Computed values

Task: estimate the DFT-PBE result for a sheet of C (+1.6% biaxial strain in its plane) (remark: without LO-TO splitting).
Answer: highest zone-center phonon 1472 cm⁻¹

In the lab, SrSnO3 (Pnma) shows a band gap of 4.16 eV.
Q: What does DFT-r2SCAN give for cubic strontium tin oxide in Pm3̄m, no. 221?
A: The theoretical band gap is 2.20 eV.

Task: estimate the rigid-ion Morse (force field) result for TiSiO4 in P2.
Answer: shear modulus (Hill average) 23.60 GPa and Young's modulus (Hill average) 49.66 GPa

Task: estimate the rev-vdW-DF2 result for hafnium(IV) selenide in P6₃/mmc, no. 194.
Answer: energy relative to the octahedral (1T) structure 186.6 meV/atom

Task: estimate the LAK result for the Fe-Pt-Ni compound FePtNi₂ in Pmma, no. 51 (+3% biaxial strain in (100), no Poisson relaxation).
Answer: density of states within about 0.2 eV of the Fermi level 0.501 states/eV per atom, spin polarisation near the Fermi level -55.43 % and largest spin moment on one atom 3.428 μB

Experiment gives unstrained CaMgSi (Pnma) a volume of 22.93 Å³/atom (296 K, diffraction).
Q: What does PET-MAD-S 1.6 (machine-learned potential) give for CaMgSi in Pnma (-1.5% biaxial strain in the (001) plane)?
A: The volume is 22.3 Å³ per atom.

Task: estimate the DFT-PBE result for In₄P₂AsSb in R3m, no. 160 (+1.6% biaxial strain in (0001), no Poisson relaxation).
Answer: energy relative to the unstrained cell 5.316 meV/atom and mean in-plane stress, positive in tension 1.743 GPa

Q: What does DFT-PBEsol give for molybdenum mononitride in P6₃/mmc, no. 194 (+1.6% strain along [112̄0], no Poisson relaxation)?
A: The density of states within about 0.2 eV of the Fermi level is 0.391 states/eV per atom, the energy relative to the unstrained cell is 4.707 meV/atom and the uniaxial stress, positive in tension is 9.777 GPa.

Q: What does DFT-PBE give for a sheet of MoSeTe (+3% biaxial strain in its plane) (remark: doubtful)?
A: The electron affinity is 4.59 eV.

Task: estimate the mBJ result for PbMgSe2 in Cm.
Answer: theoretical smallest direct gap 1.497 eV

Task: estimate the MS2 result for caesium bromide in Pm3̄m, no. 221 (with the lattice vectors of CsI) (remark: doubtful).
Answer: hole mass (harmonic mean over directions) 1.870 m_e

Q: What does DFT-PBEsol give for MgGaCH in P4/mmm (on the lattice of MgAlCH)?
A: The density of states within about 0.2 eV of the Fermi level is 0.119 states/eV per atom.

Task: estimate the DFT-PBEsol result for a two-dimensional crystal of PbSnAs₂ (lead tin arsenide) (remark: doubtful).
Answer: electron affinity 3.70 eV

Task: estimate the MACE-MPA-0 (machine-learned potential) result for cubic BaTiO3 in Pm-3m (+1.6% biaxial strain in the (001) plane, other dimensions held).
Answer: energy relative to the unstrained cell 7.913 meV/atom and mean in-plane stress, positive in tension 5.774 GPa

Task: estimate the DFT-PBEsol result for MnFeTi2O6 in R3 (at 1.5 GPa).
Answer: lattice constant a 5.023 Å, lattice constant c 13.78 Å, density 5.004 g/cm³, mean distance to the nearest neighbour 1.918 Å, shortest distance from Fe to its first shell of neighbours 2.015 Å and longest distance from Fe to its first shell of neighbours 2.121 Å

Task: estimate the DFT (LDA) result for a two-dimensional crystal of TaMoS₄ (tantalum molybdenum sulfide).
Answer: density of states within about 0.2 eV of the Fermi level 0.405 states/eV per atom

Task: estimate the GFN1-xTB (tight binding) result for FeSi-type cobalt monosilicide.
Answer: volume 11.5 Å³ per atom

Task: estimate the MACE-MPA-0 (machine-learned potential) result for AlIn₂P₂As in Imm2, no. 44.
Answer: formation energy -0.35 eV per atom

Q: What does DFT-PBEsol give for KInS₂ (potassium indium sulfide) in R3̄m, no. 166 (+1.5% biaxial strain in (0001), no Poisson relaxation)?
A: The electron effective mass is 0.20 electron masses.

Task: estimate the PET-OMat-S (machine-learned potential) result for Al₂NTe in R3̄m, no. 166.
Answer: elastic constant C11 105.2 GPa, elastic constant C12 117.9 GPa, elastic constant C13 58.55 GPa, elastic constant C33 164.8 GPa and elastic constant C44 40.00 GPa

Q: What does MACE-MPA-0 (machine-learned potential) give for CoNiCuAl3 in P3m1?
A: The lowest optical phonon at the zone centre (negative if imaginary) is 114.8 cm⁻¹.

Q: What does DFT-PBE give for Cd2SSe in Cm?
A: The theoretical smallest direct gap is 0.725 eV.

Task: estimate the PET-OMAD-S (machine-learned potential) result for HgIn in R-3m (-2.4% biaxial strain in the (0001) plane).
Answer: energy relative to the unstrained cell 3.804 meV/atom and mean in-plane stress, positive in tension -0.842 GPa

Task: estimate the MACE-MPA-0 (machine-learned potential) result for In₃Au₃N₂Sb₂ in P4mm, no. 99 (under 1 GPa).
Answer: volume 20.8 Å³ per atom